First-principles data

zinc oxide
functional: DFT-PBEsol
shear modulus (Hill average): 40.81 GPa
Young's modulus (Hill average): 112.0 GPa
elastic constant C11: 204.2 GPa
elastic constant C12: 124.0 GPa
elastic constant C13: 109.1 GPa
experiment: shear modulus = 45.5 GPa (298 K, isotropic average from single-crystal elastic constants), Young's modulus = 126 GPa (wurtzite, single crystal, average computed from measured stiffnesses), C11 = 207 GPa (wurtzite, 298 K), C12 = 121 GPa (wurtzite), C13 = 105.1 GPa (single crystal, 300 K)

Pb3Si5 (space group R3m)
functional: PET-OMAD-S (machine-learned potential)
shear modulus (Hill average): 25.25 GPa
Young's modulus (Hill average): 65.44 GPa
elastic constant C11: 92.06 GPa
elastic constant C12: 37.05 GPa
elastic constant C13: 29.79 GPa
elastic constant C33: 103.0 GPa

InGa3N4 (space group P3m1)
functional: DFT-PBE
shear modulus (Hill average): 83.72 GPa
Young's modulus (Hill average): 212.6 GPa
elastic constant C11: 271.0 GPa
elastic constant C12: 99.75 GPa
elastic constant C13: 80.87 GPa

ordered SnS1.25Se0.75 (space group P3m1)
functional: PET-OMat-S+D3(BJ) (machine-learned potential)
shear modulus (Hill average): 21.20 GPa
Young's modulus (Hill average): 52.98 GPa
elastic constant C11: 112.7 GPa
elastic constant C12: 31.40 GPa
elastic constant C13: 13.72 GPa
elastic constant C33: 33.64 GPa

CaCdAsBr (space group Pmm2)
functional: PET-OMAD-S (machine-learned potential)
shear modulus (Hill average): 4.53 GPa
Young's modulus (Hill average): 12.72 GPa
Poisson's ratio (Hill average): 0.403
longitudinal speed of sound in a polycrystal: 2.718 km/s
transverse speed of sound in a polycrystal: 1.094 km/s
elastic Debye temperature: 114.2 K

Cr3Hf2ZrN6 (space group Amm2)
functional: PET-OMat-S (machine-learned potential)
shear modulus (Hill average): 112.6 GPa
Young's modulus (Hill average): 287.9 GPa
Poisson's ratio (Hill average): 0.279
longitudinal speed of sound in a polycrystal: 6.392 km/s
transverse speed of sound in a polycrystal: 3.541 km/s
elastic Debye temperature: 534.5 K

zinc blende aluminum phosphide (space group F-43m), lattice parameters set to GaP values
functional: GFN1-xTB (tight binding)
shear modulus (Hill average): 35.38 GPa
Young's modulus (Hill average): 87.68 GPa
elastic constant C11: 89.14 GPa
elastic constant C12: 39.43 GPa
elastic constant C44: 44.83 GPa
Poisson's ratio (Hill average): 0.239

Zr2PdNi (space group P4/mmm)
functional: EAM (force field)
remark: doubtful: it relaxed to a cell whose proportions differ from the given one's by over 8%
shear modulus (Hill average): 40.67 GPa
Young's modulus (Hill average): 110.9 GPa
elastic constant C11: 170.4 GPa
elastic constant C12: 104.8 GPa
elastic constant C13: 127.9 GPa
elastic constant C33: 162.6 GPa